{"compound": "Sr2NiSn6", "space_group": "Amm2", "method": "DFT (r2SCAN)", "V/N [Å³ per atom]": 28}
{"compound": "C18H16AuCl2N2P", "space_group": "P-1", "method": "r2SCAN+rVV10", "V/N [Å³ per atom]": 11}
{"compound": "La2Ir3AuSi4", "space_group": "P-4m2", "method": "DFT (r2SCAN)", "V/N [Å³ per atom]": 18}
{"compound": "Tb(SeO3)F", "space_group": "P21/m", "method": "DFT (r2SCAN)", "V/N [Å³ per atom]": 17}
{"compound": "CaSO4", "space_group": "I41/amd", "method": "DFT (r2SCAN)", "V/N [Å³ per atom]": 12, "measured": "CaSO4 (Cmcm): volume = 12.73 Å³/atom (diffraction)"}
{"compound": "Fe5NiSi2", "space_group": "P-4m2", "method": "DFT (r2SCAN)", "V/N [Å³ per atom]": 11}
{"compound": "KAgSrCl4", "space_group": "P21/m", "method": "r2SCAN+rVV10", "V/N [Å³ per atom]": 28}
{"compound": "Na2TlCdF8", "space_group": "Pmmm", "method": "DFT (r2SCAN)", "V/N [Å³ per atom]": 13}